DFT results

* Ba2CaTi3O9 in Cmmm, +3.6% shear strain between [001] and [100]: HSE06+D3(BJ)-ATM calculated smallest direct gap 3.283 eV
* ordered In$_{0.5}$Al$_{0.5}$N in P3m1, trigonal: DFT (PBEsol) density 5.459 g/cm³, mean distance to the nearest neighbour 1.978 Å, lattice constant a 3.318 Å, lattice constant c 16.25 Å, mean distance from the In site to its 4 nearest neighbours 2.110 Å
* LiCu$_{3}$Si$_{2}$ in P-3m1, trigonal: AM05 formation energy 0.21 eV per atom
* Li$_{2}$NbAsO$_{6}$ in R3, rhombohedral, +3% uniaxial strain along [0001]: PET-OMat-S+D3(BJ) (machine-learned potential) energy relative to the unstrained cell 2.988 meV/atom, uniaxial stress, positive in tension 3.198 GPa
* Sr2NbRuO6 in I4/m: hybrid DFT (HSE06) largest spin moment on one atom 0.828 μB
* trigonal Se in P3221, +3% uniaxial strain along [11-20]: HSE06@PBE calculated band gap 1.13 eV; vs measured: unstrained Se (hexagonal (grey, metallic), P3121): band gap 1.79 eV (300 K)
* PbSi$_{5}$Ge$_{6}$ in Pmm2, orthorhombic: PET-OMAD-S (machine-learned potential) volume 22.6 Å³ per atom
* LaRh2As2 in P4/nmm, -1.5% biaxial strain in the (001) plane: DFT (r2SCAN) calculated band gap 0.00 eV; vs measured: unstrained LaRh2As2 (tetragonal CaBe2Ge2-type, P4/nmm): band gap 0 eV (metallic, no gap)
* HfSiO$_{4}$ in F-43m, cubic: GW (G0W0 from LDA) calculated smallest direct gap 7.310 eV
* AlTaSe4 in P-6m2, at 1.5 GPa: PBE+D3(BJ) volume 20.2 Å³ per atom
* CuCoOSe in R3m, rhombohedral, on the lattice of PdCoOSe: DFT (PBE) mean distance to the nearest neighbour 2.038 Å, mean distance from the Cu site to its first shell of neighbours 1.887 Å
* CuNiSn$_{2}$ in P-3m1, trigonal: DFT (PBE) density of states within about 0.2 eV of the Fermi level 0.407 states/eV per atom, mean Fermi velocity 8.374 10⁵ m/s
* Mn$_{3}$Co$_{3}$Sn$_{2}$ in P4mm, tetragonal: SevenNet-l3i5 (machine-learned potential) (remark: not the ground state) bulk modulus 36 GPa
* SnC2SiO8 in Immm: DFT (PBEsol) volume 9.1 Å³ per atom
* ZnIn$_{2}$S$_{4}$ in I-4, tetragonal: DFT (PBEsol) elastic Debye temperature 250.3 K
* InGaSb2 in P3m1: r2SCAN+D3(BJ) shear modulus (Hill average) 25.83 GPa, Young's modulus (Hill average) 65.84 GPa, elastic constant C11 84.01 GPa, elastic constant C12 34.43 GPa, elastic constant C13 23.36 GPa, elastic constant C33 108.5 GPa
* ordered Ge$_{0.5}$Si$_{0.5}$O$_{2}$ in P2$_{1}$, monoclinic, +3% uniaxial strain along [100]: DFT (PBEsol) hole mass (harmonic mean over directions) 2.774 m_e, energy relative to the unstrained cell 1.541 meV/atom, uniaxial stress, positive in tension 1.481 GPa
* IrNiSi$_{2}$ in Pmm2, orthorhombic, +2% biaxial strain in the (001) plane, other dimensions held: DFT (PBE) density of states within about 0.2 eV of the Fermi level 0.298 states/eV per atom, mean Fermi velocity 5.285 10⁵ m/s
* ordered NiSi$_{0.25}$Ge$_{0.75}$ in Pm, monoclinic, -2.4% biaxial strain in the (100) plane, other dimensions held: MACE-MPA-0 (machine-learned potential) energy relative to the unstrained cell 14.69 meV/atom, mean in-plane stress, positive in tension -7.875 GPa
* ZrSe$_{3}$ in P2$_{1}$/m, monoclinic, +2% uniaxial strain along [010]: PBE+D3(BJ) volume 23.2 Å³ per atom; vs measured: unstrained ZrSe3 (P21/m): volume 23.89 Å³/atom (diffraction)
* ordered RuGe$_{0.5}$Si$_{0.5}$ in P2$_{1}$/m, monoclinic: DFT (PBE) volume 14.4 Å³ per atom
* Pb$_{6}$SSe$_{2}$Te$_{3}$ in C2/m, monoclinic, +1.2% biaxial strain in the (001) plane: DFT (PBEsol) calculated smallest direct gap 0.443 eV
* In2GaAlO6 in R3, +2% uniaxial strain along [0001]: HSE06@PBE calculated smallest direct gap 3.776 eV
* CdZn3S3Se in R3m: DFT (PBEsol) hole mass (harmonic mean over directions) 0.319 m_e, shear modulus (Hill average) 26.95 GPa, Young's modulus (Hill average) 71.71 GPa, elastic constant C11 114.4 GPa, elastic constant C12 53.93 GPa